Computed values

GGA-PBE gives monoclinic BrHgN in P21/c (pressurized to 4 GPa) a computed direct band gap of 1.113 eV.
SevenNet-0 (machine-learned potential) predicts that SiCO4 in P21 has a bulk modulus K of 54 GPa.
GGA-PBEsol predicts that monoclinic ordered MgGa0.5Al1.5O4 in Cm (uniaxial [010] strain of +1.5%, laterally clamped) has a computed direct band gap of 3.255 eV.
PET-OMat-S (machine-learned potential) predicts that trigonal CGe5Si4Sn2 in P3m1 (remark: without LO-TO splitting) has a maximum zone-center phonon frequency (no LO-TO splitting) of 526 cm⁻¹.
HSE06@PBE gives a sheet of S4SnZr (+0.8% in-plane uniaxial strain perpendicular to the shortest lattice vector) an ionization energy of 7.19 eV.
In the lab, YTaO4 (P2/c) shows an optical gap of 5.1 eV (at an unstated temperature, from absorption and luminescence, on a powder). HSE06@PBE predicts that YTaO4 in P-4m2 has a computed electronic band gap of 4.37 eV.
MACE-MPA-0+D3(BJ) (machine-learned potential) predicts that orthorhombic BeHg4Te5 in Imm2 (remark: without LO-TO splitting) has a maximum zone-center phonon frequency (no LO-TO splitting) of 462 cm⁻¹.
GGA-PBEsol predicts that a sheet of MoVS4 has an electron work function of 5.39 eV.
RPBE predicts that cubic AlCoFeMn in F-43m (remark: doubtful: it includes the strain energy of another functional's geometry) has a formation energy from the elements of -0.19 eV per atom.
r²SCAN predicts that gamma′-Fe4C in Pm-3m (spins ferromagnetic) has a DOS within ~0.4 eV of EF of 0.728 states/eV per atom, a spin polarization ratio near the Fermi energy of -59.33 % and a max. atomic spin moment ms of 3.145 μB.
DFT-LDA gives a sheet of S2Ta a DOS within ~0.2 eV of EF of 0.489 states/eV per atom.
DFT-LDA predicts that trigonal AlGa2Sb3 in P3m1 has a V/N of 28.0 A^3/atom.